With HSE06, we obtain for triclinic Sr<sub>2</sub>La<sub>8</sub>TiSi<sub>5</sub>O<sub>26</sub> (P1, triclinic) a calculated E<sub>g</sub> (direct) of 6.04 eV and a calculated band gap in the presence of spin-orbit coupling of 6.01 eV.
With r2SCAN+U, we obtain for Mn2VO5 (C2/c) a calculated E<sub>g</sub> (direct) of 0.98 eV.
Calculations on NpTi2O6 (C2/m) with HSE06 yield a calculated E<sub>g</sub> (direct) of 3.44 eV, a theoretical density of 6.43 g/cm^3 and an energy relative to the most stable decomposition products of -11 meV per atom.
With HSE06, we obtain for tetragonal CdIn<sub>2</sub>GeN<sub>4</sub> (I-42m, tetragonal) a calculated E<sub>g</sub> (direct) of 1.15 eV and a calculated band gap in the presence of spin-orbit coupling of 1.16 eV.
Calculations on tetragonal LiNdTiO<sub>4</sub> (P4/nmm, tetragonal) with r2SCAN (remark: 4f levels left out) yield a calculated E<sub>g</sub> (direct) of 2.94 eV.
With HSE06, we obtain for orthorhombic FeGa<sub>2</sub>O<sub>4</sub> (Imma, orthorhombic) a calculated E<sub>g</sub> (direct) of 1.25 eV, a theoretical density of 5.91 g/cm^3 and an energy relative to the most stable decomposition products of 18 meV per atom.
With HSE06, we obtain for tetragonal Na<sub>4</sub>ZrSe<sub>4</sub> (P4<sub>2</sub>/nmc, tetragonal) a calculated E<sub>g</sub> (direct) of 3.17 eV.
Calculations on orthorhombic ZnAlON (Pmn2<sub>1</sub>, orthorhombic) with HSE06 yield a calculated E<sub>g</sub> (direct) of 3.64 eV.
With HSE06, we obtain for alpha-Mn<sub>2</sub>SiO<sub>4</sub> a calculated E<sub>g</sub> (direct) of 3.78 eV, a theoretical density of 4.13 g/cm^3 and an energy relative to the most stable decomposition products of -25 meV per atom. In experiments on Mn2SiO4 (Pnma), the density is 4.11 g/cm³ (orthorhombic, 298 K).
Calculations on CaAl2O4 (P21/m) with HSE06 yield a calculated E<sub>g</sub> (direct) of 6.95 eV.
Calculations on Cs2Se2 (Pbam) with r2SCAN+rVV10 yield a calculated E<sub>g</sub> (direct) of 1.67 eV.
With HSE06+D3, we obtain for tetragonal BaAg<sub>2</sub>GeS<sub>4</sub> (I-42m, tetragonal) a calculated E<sub>g</sub> (direct) of 2.02 eV, a calculated band gap in the presence of spin-orbit coupling of 1.67 eV, a theoretical density of 5.10 g/cm^3 and an energy relative to the most stable decomposition products of -49 meV per atom. Measurements on BaAg2GeS4 (I-42m) find a band gap of 2.02 eV (tetragonal) and a density of 4.93 g/cm³ (tetragonal, calculated from X-ray cell).
With HSE06, we obtain for orthorhombic K<sub>2</sub>TeSe<sub>2</sub> (Cmc2<sub>1</sub>, orthorhombic) a calculated E<sub>g</sub> (direct) of 1.47 eV.
Calculations on orthorhombic ordered Mg<sub>0.5</sub>Zn<sub>0.5</sub>S (Pna2<sub>1</sub>, orthorhombic) with HSE06 yield a calculated E<sub>g</sub> (direct) of 4.09 eV.
Calculations on monoclinic AgCr<sub>3</sub>O<sub>8</sub> (C2/m, monoclinic) with HSE06 yield a calculated E<sub>g</sub> (direct) of 2.41 eV.
With r2SCAN, we obtain for orthorhombic ordered Mg<sub>0.5</sub>Hg<sub>0.5</sub>Se (Pmn2<sub>1</sub>, orthorhombic) a calculated E<sub>g</sub> (direct) of 0.90 eV.
With HSE06, we obtain for BaSrLa8Si6O26 (P3) a calculated E<sub>g</sub> (direct) of 6.48 eV and a calculated band gap in the presence of spin-orbit coupling of 6.48 eV.
Calculations on cubic ordered KMg<sub>0.5</sub>Zn<sub>0.5</sub>F<sub>3</sub> (Fm-3m, cubic) with HSE06 yield a calculated E<sub>g</sub> (direct) of 8.27 eV.
With HSE06, we obtain for tetragonal HoClF<sub>2</sub> (P4<sub>2</sub>/mnm, tetragonal) (remark: 4f levels left out) a calculated E<sub>g</sub> (direct) of 7.45 eV.
With HSE06, we obtain for cubic Pb<sub>2</sub>Y<sub>2</sub>O<sub>7</sub> (Fd-3m, cubic) a calculated E<sub>g</sub> (direct) of 2.32 eV and a calculated band gap in the presence of spin-orbit coupling of 2.27 eV.
With HSE06, we obtain for Sc2GeSe4 (Fd-3m) a calculated E<sub>g</sub> (direct) of 1.30 eV and a calculated band gap in the presence of spin-orbit coupling of 1.22 eV.
Calculations on PtSnS (P213) with HSE06 yield a calculated E<sub>g</sub> (direct) of 1.48 eV and a calculated band gap in the presence of spin-orbit coupling of 1.13 eV.
Calculations on LiMnI3 (C2/m) with r2SCAN+U+rVV10 yield a calculated E<sub>g</sub> (direct) of 3.56 eV and a calculated band gap in the presence of spin-orbit coupling of 3.34 eV.
With HSE06, we obtain for Sr2Hf3O8 (C2/m) a calculated E<sub>g</sub> (direct) of 6.15 eV and a calculated band gap in the presence of spin-orbit coupling of 5.95 eV.
With r2SCAN, we obtain for β-TaON (P21/c) a calculated E<sub>g</sub> (direct) of 2.58 eV. As measured, TaON (P21/c) has a smallest direct gap of 2.67 eV (powder, optical).
With HSE06+D3, we obtain for monoclinic ZnInGaO<sub>4</sub> (P2<sub>1</sub>/m, monoclinic) a calculated E<sub>g</sub> (direct) of 3.31 eV, a calculated band gap in the presence of spin-orbit coupling of 2.92 eV, a theoretical density of 6.49 g/cm^3 and an energy relative to the most stable decomposition products of 20 meV per atom. As measured, ZnInGaO4 (R-3m) has a band gap of 3.27 eV (powder, optical gap) and a density of 6.1 g/cm³ (single crystal, epitaxial film, X-ray reflectivity). As measured, ZnInGaO4 (phase not stated) has a band gap of 3.4 eV.
With PBEsol, we obtain for CeRu4Sb12 (Im-3) a calculated E<sub>g</sub> (direct) of 0.18 eV. Experiment gives it an optical gap of 0.05 eV (filled skutterudite, optical).
With r2SCAN, we obtain for orthorhombic YAlGeO<sub>5</sub> (Pbam, orthorhombic) a calculated E<sub>g</sub> (direct) of 4.83 eV.
With HSE06, we obtain for monoclinic KNO<sub>2</sub> (P2<sub>1</sub>/c, monoclinic) a calculated E<sub>g</sub> (direct) of 4.56 eV.
With HSE06, we obtain for monoclinic Sr<sub>16</sub>YSc<sub>15</sub>O<sub>40</sub> (Cm, monoclinic) a calculated E<sub>g</sub> (direct) of 5.44 eV and a calculated band gap in the presence of spin-orbit coupling of 5.34 eV.
With HSE06, we obtain for Ag2In2SiS6 (Cc) a calculated E<sub>g</sub> (direct) of 2.09 eV and a calculated band gap in the presence of spin-orbit coupling of 2.09 eV. When it is measured, the optical gap is 2.06 eV (single crystal, 200 K).
Calculations on α-SrTa<sub>2</sub>O<sub>6</sub> with HSE06 yield a calculated E<sub>g</sub> (direct) of 4.86 eV and a calculated band gap in the presence of spin-orbit coupling of 4.84 eV. As measured, it has a band gap of 4.4 eV (orthorhombic) and a band gap of 4.4 eV (powder, diffuse-reflection absorption spectroscopy).